r2SCAN+D4 run on HgAs2 (I4122) finished: volume = 26 Å³/atom
r2SCAN+U run on FeV2O6 (P-1) finished: volume = 11 Å³/atom
r2SCAN meta-GGA run on scandium cobalt arsenide Sc4CoAs (P4/mcc) finished: volume = 20 Å³/atom
r2SCAN meta-GGA run on palladium sulfide Pd3S8 (R-3) finished: volume = 18 Å³/atom
HSE06+D3 run on YSbSe3 (P21/m) finished: volume = 27 Å³/atom
r2SCAN meta-GGA run on intermetallic ZrOsBe4 (F-43m) finished: volume = 11 Å³/atom
r2SCAN+rVV10 run on lithium barium yttrium telluride LiBaYTe3 (Cmcm) finished: volume = 32 Å³/atom
r2SCAN+rVV10 run on KInTe2 (I4/mcm) finished: volume = 34 Å³/atom; vs experimental value: volume = 33.53 Å³/atom (diffraction)
r2SCAN meta-GGA run on yttrium titanium oxide Y4Ti3O12 (R-3) finished: volume = 11 Å³/atom
r2SCAN meta-GGA run on InAl2P3 (Imm2) finished: volume = 22 Å³/atom
r2SCAN meta-GGA run on Mn4Co5Ga (C2/m) finished: volume = 11 Å³/atom
DFT-LDA run on L12 ScAl3 finished: volume = 16 Å³/atom